Relaxed structures from a DFT study of As on F's site in CaF2 (Fm-3m)

They can include metastable forms and reference structures, such as a clean host or a free molecule. Learned potentials proposed many of the starting structures, and made any amorphous part.

A periodic cell (AsCa20F39), relaxed in r2SCAN with forces of up to 0.14 eV/Å left:
60
Lattice="-2.7192 5.4383 8.1575 8.1575 5.4383 2.7192 -8.1575 5.4383 -2.7192" pbc="T T T"
As -5.662 7.004 -0.168
Ca -2.599 2.609 0.01
Ca -5.451 4.409 -0.033
Ca -2.796 8.158 0.04
F 1.231 9.298 1.216
F 1.256 4.128 1.256
F -1.24 6.685 1.307
F 1.404 6.764 1.318
F -4.115 9.704 1.349
F -1.41 4.062 1.35
F 4.087 6.774 1.364
F -1.395 9.495 1.356
F -3.997 3.995 1.487
F -7.059 6.948 1.468
F -3.449 7.353 2.012
Ca -0.095 2.85 2.747
Ca 2.679 5.398 2.683
Ca -0.135 8.034 2.694
Ca -5.403 8.183 2.673
Ca -2.725 10.862 2.706
Ca -2.735 5.435 2.793
F 1.361 6.795 4.042
F -9.519 9.473 4.046
F -1.412 9.478 4.043
F -1.46 12.244 4.049
F -1.417 4.094 4.119
F 1.284 4.16 4.083
F 6.964 6.767 4.083
F 4.108 6.857 4.066
F -6.804 9.486 4.051
F -4.083 9.494 4.085
F -4.114 12.18 4.076
F -1.369 6.762 4.157
F 1.216 9.364 4.16
F -4.141 6.727 4.255
Ca -2.756 8.114 5.436
Ca -5.424 10.824 5.403
Ca -0.071 10.845 5.396
Ca -2.772 13.563 5.442
Ca -0.009 5.425 5.474
Ca 2.708 8.067 5.521
F -6.729 12.307 6.588
F -6.671 9.334 6.673
F -1.375 9.492 6.727
F -1.39 12.191 6.743
F 1.327 6.771 6.759
F -4.064 9.461 6.795
F 1.346 9.508 6.771
F 4.036 9.46 6.837
F -4.115 12.2 6.781
F 1.353 12.164 6.758
F -4.056 6.719 6.852
F -1.378 6.777 6.952
Ca 0.015 13.464 8.02
Ca -0.011 8.254 8.099
Ca -2.742 10.861 8.097
Ca -2.738 16.202 8.133
Ca 2.694 10.836 8.178
F 1.346 9.545 9.477
F 4.062 9.468 9.542

A periodic cell (AsCa39F77), relaxed in r2SCAN with forces of up to 0.13 eV/Å left:
117
Lattice="-8.1575 5.4383 8.1575 -8.1575 -8.1575 5.4383 8.1575 5.4383 8.1575" pbc="T T T"
F -1.398 -1.374 1.364
Ca -2.711 0.004 2.718
F -4.059 -4.037 4.058
F -4.07 -1.351 4.069
F -1.379 -1.359 4.076
F -4.07 1.354 4.073
F -1.419 1.379 4.068
F 1.138 1.507 4.191
Ca -5.421 -5.298 5.37
Ca -5.433 -0.019 5.413
Ca -2.728 2.721 5.432
Ca 2.769 2.764 5.416
Ca -2.719 -2.7 5.456
Ca -0.049 0.005 5.481
F -6.892 -3.985 6.705
F -9.371 -6.784 6.786
F -4.072 -3.991 6.758
F -1.366 -1.357 6.817
F -6.808 -1.328 6.782
F -4.084 -1.333 6.794
F -6.803 1.342 6.772
F -4.071 1.341 6.775
F 1.353 1.337 6.797
F -1.38 1.366 6.805
F -6.808 4.062 6.763
F -4.086 4.074 6.774
F -1.351 4.073 6.784
F 1.368 4.087 6.788
F 4.086 4.094 6.811
Ca -5.439 2.637 8.038
Ca -5.467 -2.72 8.134
Ca 0.031 2.708 8.126
Ca -8.235 -5.295 8.175
Ca -8.152 -0.011 8.164
Ca -2.728 -0.009 8.166
F -6.925 3.888 9.397
F -3.957 3.952 9.402
F -9.563 -4.037 9.535
F -6.857 -3.987 9.524
F -4.102 -3.88 9.5
F -9.527 -1.352 9.521
F -1.364 -1.359 9.529
F -6.804 -1.337 9.518
F -4.088 -1.289 9.517
F -9.546 1.335 9.512
F -6.794 1.342 9.528
F -1.335 1.33 9.514
F 1.348 1.349 9.519
F -4.086 1.38 9.527
F -1.319 4.053 9.497
F 1.381 4.068 9.489
F 4.083 4.086 9.509
As -5.63 7.054 10.694
Ca 0.035 5.43 10.843
Ca -8.153 -2.695 10.889
Ca -2.734 -2.717 10.869
Ca -10.901 -0.016 10.87
Ca -5.442 -0.012 10.882
Ca 0.008 -0.024 10.892
Ca -8.28 2.628 10.886
Ca -2.6 2.65 10.873
Ca 2.727 2.74 10.851
Ca -5.448 4.456 10.881
F -12.262 -1.352 12.18
F -9.52 -1.354 12.227
F -6.802 -1.354 12.248
F -4.075 -1.35 12.241
F -1.361 -1.388 12.245
F -6.799 1.346 12.245
F -1.338 1.322 12.244
F -4.078 1.357 12.242
F 1.353 1.386 12.182
F -1.344 4.067 12.212
F 1.372 4.077 12.215
F -1.199 6.73 12.182
F 1.414 6.785 12.234
F -9.544 1.332 12.26
F -6.922 3.934 12.376
F -3.956 3.971 12.365
F -3.449 7.353 12.873
Ca -10.84 -2.722 13.55
Ca -5.426 -2.724 13.582
Ca -8.174 -0.018 13.625
Ca -2.708 -0.016 13.597
Ca -0.016 2.764 13.567
Ca -0.025 8.127 13.561
Ca -5.441 2.643 13.725
Ca -2.671 5.465 13.659
F -12.125 -1.22 14.739
F -9.508 -1.381 14.945
F -6.76 -1.367 14.943
F -1.42 1.395 14.943
F -4.027 -1.367 14.952
F -6.809 1.326 14.987
F -4.08 1.316 14.981
F -9.513 1.366 14.967
F -4.096 4.048 14.989
F -6.814 4.056 15.013
F -1.352 4.079 14.971
F -1.334 6.795 14.989
F -1.361 9.502 14.954
F -4.134 6.726 15.123
Ca -5.432 -0.027 16.343
Ca -8.176 2.703 16.344
Ca -2.744 2.74 16.331
Ca -2.758 8.134 16.291
Ca -0.036 10.803 16.286
Ca -10.901 0.04 16.367
Ca -5.467 5.424 16.352
F -6.802 1.346 17.675
F -9.511 1.369 17.689
F -4.095 1.361 17.68
F -6.817 4.057 17.75
F -4.1 4.067 17.676
F -4.09 6.792 17.73
Ca -5.45 2.708 19.046
F -6.814 4.087 20.55

A periodic cell (AsCa20F39, charge +4), relaxed in r2SCAN with forces of up to 0.14 eV/Å left:
60
Lattice="-2.7192 5.4383 8.1575 8.1575 5.4383 2.7192 -8.1575 5.4383 -2.7192" pbc="T T T"
F -6.629 6.724 -1.435
F -4.251 6.837 -1.23
Ca -2.447 2.725 -0.07
As -5.437 5.891 -0.098
Ca -2.639 8.254 -0.029
Ca -0.065 10.758 0.04
F -6.661 6.777 1.008
F -4.276 6.727 1.141
F -1.364 4.14 1.315
F 1.327 4.062 1.316
F 1.296 9.389 1.298
F -4.067 9.477 1.325
F -4.089 4.009 1.362
F -1.486 6.806 1.389
F 1.426 6.835 1.388
F -1.413 9.547 1.37
Ca -0.112 2.813 2.677
Ca 2.735 5.267 2.681
Ca -2.751 5.389 2.727
Ca -0.268 8.146 2.749
Ca -5.426 8.252 2.72
Ca 2.725 8.327 2.672
Ca -2.757 10.974 2.68
F -4.083 6.865 3.938
F 4.055 6.862 3.932
F 1.36 4.005 4.011
F -1.372 4.119 4.042
F 1.445 6.838 4.008
F 6.885 6.803 4.043
F -6.782 9.584 4.001
F -4.138 9.624 4.002
F -1.439 9.6 4.022
F -9.503 9.742 4.014
F 1.298 9.431 4.07
F -4.127 12.276 4.064
F -1.314 12.295 4.051
F -1.374 6.834 4.289
Ca 0.086 5.4 5.295
Ca -2.834 8.31 5.282
Ca -0.074 10.849 5.392
Ca -5.453 10.897 5.399
Ca -2.743 13.636 5.405
Ca 2.661 8.204 5.659
F 1.338 12.278 6.589
F -3.804 6.825 6.745
F -1.391 9.373 6.736
F -6.81 9.52 6.732
F -4.079 9.594 6.728
F -1.42 12.235 6.748
F 1.121 6.847 6.848
F 1.344 9.642 6.804
F 4.058 9.567 6.817
F -4.176 12.284 6.777
Ca -0.015 13.629 7.84
Ca 0.042 8.381 8.135
Ca -2.756 10.94 8.126
Ca 2.768 10.98 8.111
F 1.42 9.552 9.479
F 4.084 9.564 9.494
F 1.375 12.369 9.462

A periodic cell (AsCa39F77, charge +4), relaxed in r2SCAN:
117
Lattice="-8.1575 5.4383 8.1575 -8.1575 -8.1575 5.4383 8.1575 5.4383 8.1575" pbc="T T T"
F -1.441 -1.409 1.387
Ca -2.746 -0.008 2.735
F 1.56 1.393 3.739
F -4.057 -4.069 4.055
F -4.08 -1.391 4.073
F -1.38 -1.367 4.104
F -4.053 1.323 4.082
F -1.218 1.338 4.063
Ca -5.339 -5.262 5.425
Ca -5.441 -0.06 5.411
Ca -2.659 2.659 5.393
Ca -2.715 -2.704 5.461
Ca -0.038 -0.073 5.497
Ca 2.741 2.839 5.516
F 1.374 1.365 6.635
F -6.614 -6.92 6.727
F -4.021 4.048 6.716
F -6.769 -4.142 6.787
F -4.026 -4.113 6.821
F -6.787 -1.392 6.803
F -4.085 -1.394 6.803
F -1.354 -1.382 6.825
F -4.074 1.325 6.767
F -1.352 1.322 6.782
F -6.811 1.379 6.782
F -1.344 4.052 6.765
F 1.378 4.116 6.799
F 4.101 4.114 6.813
F -6.773 4.303 6.791
Ca -5.429 2.726 7.888
Ca -8.242 -5.344 8.132
Ca -2.743 -0.016 8.129
Ca 0.027 2.729 8.086
Ca -2.678 5.375 8.088
Ca -5.425 -2.737 8.167
Ca -8.143 -0.025 8.158
Ca -8.274 5.276 8.237
Ca 2.732 5.44 8.197
F -1.38 1.383 9.447
F 1.345 1.361 9.432
F -9.504 -4.076 9.503
F -6.795 -4.132 9.515
F -4.03 -4.141 9.532
F -9.504 -1.366 9.519
F -6.786 -1.399 9.512
F -4.057 -1.398 9.518
F -1.375 -1.344 9.508
F -9.546 1.312 9.504
F -6.87 3.925 9.499
F -4.092 4.044 9.467
F -1.334 4.099 9.474
F 1.354 4.07 9.506
F 4.073 4.06 9.51
F -6.737 1.379 9.592
F -4.14 1.448 9.563
Ca -0.071 0.07 10.742
Ca 2.724 2.713 10.83
As -5.403 5.898 10.825
Ca -8.169 -2.72 10.875
Ca -2.657 -2.726 10.895
Ca -5.419 -0.206 10.885
Ca -10.902 -0.038 10.857
Ca -8.423 2.651 10.904
Ca -2.48 2.737 10.862
Ca -5.453 2.867 10.884
Ca 0.018 5.438 10.863
F -4.23 6.698 12.072
F -9.58 -1.384 12.227
F -3.976 -1.354 12.241
F -1.075 -1.384 12.24
F 1.357 1.133 12.195
F -1.347 1.341 12.209
F -6.747 1.437 12.2
F -4.134 1.425 12.173
F -4.046 4.003 12.239
F 1.367 3.985 12.217
F -1.312 4.085 12.242
F 1.343 6.748 12.243
F -1.437 6.802 12.24
F -12.463 -1.406 12.33
F -6.803 -1.352 12.254
F -9.554 1.301 12.274
F -6.797 4.034 12.285
Ca -8.166 -0.021 13.611
Ca -2.678 -0.012 13.596
Ca 0.032 2.704 13.594
Ca -2.658 5.38 13.639
Ca -0.008 8.128 13.581
Ca -5.429 2.697 13.867
F -4.076 6.799 14.849
F -9.621 -1.355 14.94
F -4.039 -1.368 14.947
F -1.348 1.365 14.918
F -6.817 -1.366 14.956
F -1.283 -1.378 14.953
F -6.798 1.33 14.99
F -4.033 1.325 14.95
F -9.468 1.383 14.974
F -1.326 4.049 14.95
F -4.053 4.092 14.992
F -1.35 6.763 14.961
F -1.354 9.463 14.974
F -12.377 -1.338 15.134
F -6.795 4.084 15.073
Ca -5.422 -0.067 16.318
Ca -10.739 0.103 16.338
Ca -2.677 2.717 16.315
Ca -5.42 5.463 16.318
Ca -2.756 8.114 16.289
Ca -8.139 2.717 16.376
F -4.022 1.3 17.615
F -4.088 6.772 17.649
F -6.761 1.306 17.674
F -9.465 1.38 17.715
F -4.062 4.053 17.668
F -6.775 4.066 17.898
Ca -5.322 2.611 18.9

A periodic cell (AsCa20F39, charge +3, atomic moments summing to 0.6 μB), relaxed in r2SCAN:
60
Lattice="-2.7192 5.4383 8.1575 8.1575 5.4383 2.7192 -8.1575 5.4383 -2.7192" pbc="T T T"
F -4.157 6.754 -1.338
As -5.563 6.13 -0.106
Ca -2.435 2.728 0.033
Ca -0.012 5.492 0.019
Ca -2.668 8.249 -0.044
F -4.363 6.844 1.105
F -6.802 6.768 1.284
F -1.39 9.57 1.334
F 1.359 9.559 1.298
F -1.062 1.392 1.356
F 1.348 3.946 1.378
F -4.034 3.989 1.437
F -1.335 4.161 1.411
F -1.543 6.827 1.39
F 3.944 6.846 1.377
F 1.331 6.92 1.434
F -4.066 9.494 1.374
Ca 2.718 5.281 2.723
Ca -0.272 8.167 2.739
Ca 2.727 8.441 2.714
Ca -2.717 10.924 2.72
Ca -0.112 2.868 2.834
Ca -2.751 5.41 2.781
Ca -5.437 8.28 2.807
F -4.083 6.848 3.977
F 1.48 6.863 4.039
F 4.121 6.86 3.981
F -9.531 9.533 4.019
F -1.399 4.149 4.13
F 1.338 4.089 4.125
F 1.274 9.424 4.097
F -6.799 9.596 4.079
F -4.071 9.55 4.101
F -1.432 9.559 4.079
F -4.066 12.227 4.088
F -1.355 12.283 4.076
F -1.367 6.813 4.174
Ca -0.061 10.86 5.421
Ca -2.747 13.597 5.442
Ca -0.002 5.509 5.483
Ca -2.727 8.186 5.461
Ca -5.393 10.846 5.459
Ca 2.729 8.176 5.676
F -4.089 6.79 6.749
F 1.351 12.272 6.696
F -6.702 9.402 6.772
F -4.012 9.552 6.828
F -1.366 9.554 6.8
F 1.354 9.604 6.788
F -1.399 12.229 6.792
F -4.131 12.262 6.824
F 1.357 6.835 6.87
F 4.061 9.558 6.859
F -1.365 6.824 7.021
Ca -0.007 13.608 7.911
Ca 0.03 8.296 8.055
Ca 2.695 10.95 8.131
F 1.364 9.508 9.493
F 4.044 9.533 9.475
Ca 5.385 10.786 10.772

A periodic cell (AsCa39F77, charge +3, atomic moments summing to 0.6 μB), relaxed in r2SCAN:
117
Lattice="-8.1575 5.4383 8.1575 -8.1575 -8.1575 5.4383 8.1575 5.4383 8.1575" pbc="T T T"
F -1.42 -1.368 1.325
Ca -2.726 0.011 2.724
F -4.039 -4.041 4.013
F 1.365 1.306 4.014
F -4.073 -1.362 4.067
F -1.392 -1.337 4.086
F -4.079 1.342 4.087
F -1.33 1.371 4.092
Ca -5.352 -5.327 5.285
Ca -2.725 -2.699 5.443
Ca -5.439 -0.06 5.414
Ca -2.715 2.695 5.439
Ca -0.04 -0.042 5.496
Ca 2.689 2.825 5.529
F 1.361 1.378 6.741
F -6.836 4.045 6.738
F -9.27 -6.805 6.795
F -6.778 -4.313 6.795
F -4.061 -4.129 6.772
F -6.787 -1.457 6.81
F -4.086 -1.399 6.808
F -1.367 -1.371 6.818
F -6.812 1.294 6.774
F -4.072 1.313 6.785
F -1.365 1.344 6.813
F -4.073 4.076 6.763
F -1.352 4.056 6.791
F 1.355 4.125 6.819
F 4.061 4.113 6.806
Ca -5.443 2.687 7.906
Ca 0.017 2.714 8.142
Ca -2.669 5.39 8.114
Ca -8.282 -5.323 8.229
Ca -5.431 -2.763 8.151
Ca -8.154 -0.027 8.154
Ca -2.719 -0.021 8.162
Ca 2.733 5.465 8.201
F -6.814 -4.102 9.531
F -4.071 -4.145 9.511
F -9.505 -1.356 9.524
F -6.79 -1.364 9.511
F -4.077 -1.398 9.508
F -1.36 -1.36 9.535
F -9.532 1.341 9.488
F -1.339 1.326 9.519
F 1.353 1.358 9.499
F -4.022 3.972 9.461
F -6.834 4.11 9.47
F -1.316 4.085 9.507
F 1.364 4.089 9.509
F 4.089 4.09 9.503
F -9.543 -4.047 9.56
F -4.144 1.419 9.577
F -6.749 1.497 9.572
Ca 2.726 2.751 10.831
As -5.546 6.137 10.769
Ca -8.169 -2.696 10.902
Ca -2.717 -2.728 10.866
Ca -5.423 -0.147 10.877
Ca -10.877 -0.022 10.853
Ca 0.021 -0.03 10.893
Ca -8.407 2.711 10.873
Ca -2.465 2.702 10.886
Ca -5.434 3.018 10.882
Ca 0.022 5.444 10.864
F -4.344 6.834 11.968
F -9.51 -1.361 12.237
F -1.364 -1.395 12.231
F -4.059 -1.338 12.246
F -9.523 1.34 12.248
F -6.717 1.441 12.173
F 1.385 1.362 12.205
F -4.12 1.458 12.179
F 1.365 4.056 12.229
F -1.498 6.782 12.217
F 1.328 6.776 12.237
F -12.217 -1.363 12.261
F -6.794 -1.336 12.252
F -1.321 1.318 12.265
F -6.854 3.991 12.292
F -4.023 4.016 12.296
F -1.295 4.068 12.259
Ca -8.149 0.004 13.596
Ca -2.697 -0.008 13.601
Ca 0.038 2.686 13.612
Ca -2.662 5.361 13.642
Ca -0.036 8.109 13.551
Ca -5.431 2.711 13.852
F -4.083 6.802 14.801
F -9.551 -1.349 14.941
F -9.485 1.392 14.938
F -1.401 9.452 14.905
F -12.294 -1.428 14.96
F -6.788 -1.34 14.964
F -4.001 -1.345 14.97
F -6.804 1.346 14.981
F -4.052 1.344 14.976
F -1.372 1.367 14.976
F -1.338 4.043 14.966
F -6.802 4.095 15.028
F -4.065 4.098 15.02
F -1.356 6.757 14.952
Ca -0.102 10.755 16.21
Ca -10.774 0.089 16.272
Ca -5.446 5.463 16.334
Ca -2.76 8.127 16.268
Ca -5.429 -0.02 16.351
Ca -8.156 2.73 16.359
Ca -2.721 2.732 16.361
F -4.083 6.8 17.621
F -6.799 1.347 17.673
F -9.509 1.361 17.663
F -4.079 1.354 17.684
F -4.093 4.082 17.695
F -6.788 4.077 17.757
Ca -5.432 2.711 19.028
F -6.784 4.049 20.635

A periodic cell (AsCa20F39, charge +4), relaxed in r2SCAN with forces of up to 0.10 eV/Å left:
60
Lattice="-2.7192 5.4383 8.1575 8.1575 5.4383 2.7192 -8.1575 5.4383 -2.7192" pbc="T T T"
F -4 4.111 -1.257
F -4.712 6.842 -1.125
Ca -2.413 2.72 0.014
Ca -0.056 5.505 0.012
Ca -2.66 8.293 -0.027
As -5.296 5.686 0.162
F -6.62 6.805 0.739
F -4.227 6.665 1.266
F 1.4 9.533 1.331
F -1.377 9.593 1.332
F -1.066 1.405 1.355
F 1.312 3.947 1.368
F -4.105 4.039 1.42
F -1.393 4.184 1.405
F -1.519 6.852 1.383
F -4.066 9.469 1.362
F 1.341 6.856 1.458
Ca 2.693 5.209 2.718
Ca -0.264 8.191 2.722
Ca 2.728 8.245 2.699
Ca -2.687 10.946 2.709
Ca -0.151 2.913 2.809
Ca -2.705 5.444 2.838
Ca -5.398 8.313 2.819
F 4.133 6.855 3.941
F -4.088 6.866 4.009
F -9.527 9.544 4.032
F 1.332 4.056 4.149
F 1.484 6.864 4.093
F 1.35 9.495 4.072
F -6.78 9.588 4.116
F -4.036 9.574 4.081
F -1.407 9.563 4.066
F -4.037 12.239 4.072
F -1.291 12.3 4.082
F -1.393 4.164 4.162
F -1.337 6.831 4.172
Ca -5.367 10.834 5.424
Ca -0.101 10.857 5.417
Ca -2.755 13.612 5.444
Ca 0.006 5.519 5.513
Ca -2.719 8.186 5.456
Ca 2.716 8.179 5.71
F 1.328 12.286 6.535
F -4.078 6.785 6.749
F -4.028 9.55 6.806
F -1.401 9.588 6.788
F 1.335 9.628 6.769
F 4.064 9.57 6.842
F -1.453 12.238 6.798
F -4.264 12.264 6.819
F -1.362 6.84 7.003
F 1.371 6.847 6.982
Ca -0.021 13.595 7.865
Ca -0.018 8.345 8.029
Ca 2.705 10.956 8.116
F 1.363 9.507 9.474
F 4.049 9.539 9.475
F 1.254 12.337 9.455
Ca 5.4 10.797 10.776

A periodic cell (AsCa20F39, charge +1, atomic moments summing to 0.6 μB), relaxed in r2SCAN with forces of up to 0.12 eV/Å left:
60
Lattice="-2.7192 5.4383 8.1575 8.1575 5.4383 2.7192 -8.1575 5.4383 -2.7192" pbc="T T T"
As -5.828 6.97 -0.348
Ca -2.558 2.584 0.009
Ca -0.051 5.471 -0.016
Ca -2.755 8.154 0.024
Ca -5.348 4.413 0.057
F 1.261 4.153 1.266
F 1.304 9.35 1.29
F -1.407 4.123 1.355
F -1.388 6.787 1.387
F 1.363 6.78 1.359
F -7.003 6.923 1.367
F -4.084 9.505 1.373
F -1.382 9.498 1.36
F -3.924 3.84 1.54
F -4.036 6.75 1.457
Ca 2.706 5.387 2.705
Ca -0.091 8.064 2.733
Ca -5.427 8.179 2.724
Ca -2.702 10.853 2.718
Ca -0.15 2.939 2.775
Ca -2.761 5.445 2.787
F -1.431 12.285 4.05
F -1.427 4.14 4.146
F 1.303 4.139 4.106
F 4.146 6.731 4.056
F -4.096 6.813 4.122
F 1.394 6.787 4.076
F 7.036 6.795 4.087
F -9.511 9.488 4.07
F -6.801 9.504 4.073
F -4.072 9.495 4.081
F -1.388 9.502 4.052
F -4.084 12.173 4.1
F -1.365 6.787 4.165
F 1.26 9.378 4.178
Ca -5.414 10.817 5.421
Ca -0.064 10.879 5.386
Ca -0.002 5.456 5.503
Ca 2.736 8.045 5.549
Ca -2.722 8.145 5.457
Ca -2.766 13.577 5.458
F -6.82 12.279 6.645
F -6.646 9.329 6.705
F -1.371 9.554 6.729
F 1.351 12.207 6.732
F -4.033 6.716 6.8
F 1.345 6.802 6.808
F -4.042 9.473 6.811
F 1.375 9.558 6.757
F -4.151 12.218 6.808
F -1.398 12.215 6.766
F 4.044 9.487 6.857
F -1.355 6.813 7.007
Ca 0.018 8.352 8.037
Ca 0.008 13.486 8.053
Ca -2.727 16.192 8.131
Ca 2.722 10.876 8.15
F 1.371 9.537 9.481
F 4.063 9.479 9.545
F 1.365 12.206 9.516

A periodic cell (AsCa20F39, charge +3, atomic moments summing to 0.6 μB), relaxed in r2SCAN with forces of up to 0.10 eV/Å left:
60
Lattice="-2.7192 5.4383 8.1575 8.1575 5.4383 2.7192 -8.1575 5.4383 -2.7192" pbc="T T T"
Ca -2.464 2.72 -0.06
As -5.474 6.301 -0.116
Ca -2.642 8.221 -0.039
Ca -0.092 10.744 0.025
F 1.351 1.381 0.918
F -4.172 6.734 1.235
F -1.335 4.119 1.314
F 1.351 4.108 1.319
F -6.845 6.729 1.269
F 1.249 9.386 1.272
F -4.079 9.478 1.33
F -4.03 3.973 1.412
F -1.447 6.784 1.392
F 1.445 6.875 1.385
F -1.436 9.523 1.371
Ca -0.079 2.763 2.653
Ca 2.745 5.321 2.683
Ca -2.747 5.378 2.724
Ca -5.445 8.221 2.718
Ca 2.719 8.524 2.684
Ca -2.781 10.954 2.679
Ca -0.259 8.138 2.752
F 1.367 4.003 3.998
F -1.355 4.092 4.018
F 1.425 6.834 3.978
F -4.08 6.852 3.963
F 4.013 6.88 3.967
F -6.788 9.579 3.987
F -4.143 9.589 4.011
F -1.453 9.587 4.025
F -9.515 9.716 3.988
F -1.377 12.28 4.039
F 6.818 6.773 4.052
F 1.251 9.379 4.129
F -4.144 12.257 4.078
F -1.38 6.817 4.285
Ca 0.09 5.386 5.281
Ca -2.824 8.291 5.302
Ca -0.066 10.849 5.395
Ca -5.444 10.877 5.411
Ca -2.733 13.62 5.401
Ca 2.665 8.186 5.651
F -3.84 6.815 6.74
F -6.749 9.444 6.684
F -1.371 9.373 6.735
F -4.051 9.584 6.744
F -1.387 12.232 6.748
F 1.353 12.272 6.688
F 1.107 6.851 6.776
F 1.364 9.64 6.812
F 4.065 9.556 6.83
F -6.752 12.274 6.752
F -4.088 12.27 6.792
Ca -0.015 13.635 7.871
Ca 0.067 8.368 8.147
Ca -2.721 10.928 8.138
Ca 2.758 10.972 8.126
F 4.072 9.537 9.482
F 1.427 9.568 9.498
F 1.371 12.342 9.516

A periodic cell (AsCa39F77), relaxed in r2SCAN:
117
Lattice="-8.1575 5.4383 8.1575 -8.1575 -8.1575 5.4383 8.1575 5.4383 8.1575" pbc="T T T"
F -1.432 -1.475 1.38
Ca -2.757 0.014 2.717
F 1.358 1.357 3.711
F -3.963 -3.954 4.003
F -4.08 -1.323 4.082
F -1.329 -1.323 4.052
F -4.081 1.393 4.088
F -1.372 1.445 4.072
Ca -5.214 -5.216 5.385
Ca -2.652 -2.649 5.434
Ca -5.433 0.026 5.435
Ca 0.005 0.023 5.367
Ca 2.719 2.714 5.369
Ca -2.751 2.741 5.465
F 1.357 1.36 6.667
As -6.813 -6.806 6.805
F -3.989 -3.986 6.804
F -6.804 -3.796 6.805
F -4.053 -1.322 6.784
F -1.318 -1.324 6.777
F -6.788 -1.24 6.787
F -6.796 1.403 6.789
F -4.066 1.367 6.802
F -1.351 1.367 6.781
F -6.872 4.086 6.801
F -4.097 4.098 6.824
F -1.354 4.075 6.808
F 1.35 4.07 6.779
F 4.025 4.058 6.766
Ca -2.693 0.004 8.148
Ca 0.014 2.715 8.13
Ca 7.885 5.231 8.099
Ca -8.351 -5.168 8.223
Ca -5.427 -2.667 8.15
Ca -8.155 0 8.154
Ca -5.434 2.681 8.164
F -6.844 -4.066 9.544
F -4.097 -4.093 9.482
F -6.799 -1.396 9.521
F -4.069 -1.354 9.507
F -1.354 -1.356 9.497
F -9.523 -1.335 9.512
F -6.793 1.239 9.522
F -9.524 1.342 9.508
F -4.052 1.329 9.52
F -1.323 1.337 9.52
F 1.352 1.356 9.475
F -3.966 3.991 9.501
F -1.319 4.059 9.514
F 1.362 4.073 9.5
F 4.068 4.085 9.489
F -9.636 -3.952 9.599
F -6.736 3.796 9.575
Ca -2.759 -2.733 10.834
Ca 2.724 2.754 10.841
Ca -8.161 -2.683 10.909
Ca -10.852 0.013 10.856
Ca -5.433 -0.015 10.877
Ca 0.004 -0.007 10.927
Ca -8.143 2.677 10.885
Ca -2.655 2.658 10.876
Ca -5.205 5.2 10.925
Ca 0.022 5.437 10.862
F -6.799 -1.351 12.241
F -4.086 -1.39 12.225
F -1.379 -1.414 12.163
F -12.23 -1.299 12.217
F -9.514 -1.341 12.235
F -4.079 1.33 12.23
F 1.42 1.372 12.195
F -1.329 4.08 12.219
F 1.381 4.086 12.221
F -1.354 6.786 12.236
F 1.358 6.801 12.235
F -1.33 1.336 12.253
F -9.488 1.362 12.255
F -6.773 1.357 12.254
F -3.96 3.951 12.319
F -6.735 4.077 12.296
F -4.066 6.736 12.256
F 1.345 -1.347 12.605
Ca -10.831 -2.716 13.594
Ca -5.457 -2.721 13.586
Ca -8.136 0.008 13.609
Ca -2.768 -0.011 13.586
Ca -5.438 2.69 13.632
Ca 0.007 2.759 13.582
Ca -2.689 5.426 13.614
Ca -0.008 8.133 13.576
F -1.658 -1.461 14.845
F -1.456 1.423 14.942
F -4.108 6.777 14.939
F -1.494 9.401 14.868
F -11.968 -1.358 14.954
F -9.417 -1.355 14.957
F -6.799 -1.354 14.957
F -4.197 -1.346 14.963
F -9.486 1.385 14.956
F -6.805 1.371 14.982
F -4.104 1.369 14.979
F -6.809 4.088 15
F -4.103 4.097 14.974
F -1.364 4.073 14.961
F -1.365 6.769 14.961
Ca -10.834 0.001 16.319
Ca -5.459 0.01 16.328
Ca -8.153 2.733 16.338
Ca -2.789 2.771 16.332
Ca -5.465 5.441 16.317
Ca -2.783 8.1 16.301
F -9.513 1.37 17.664
F -6.809 1.372 17.696
F -4.132 1.383 17.708
F -4.114 4.094 17.691
F -4.105 6.784 17.661
F -6.801 4.08 17.807
Ca -5.454 2.722 19.115
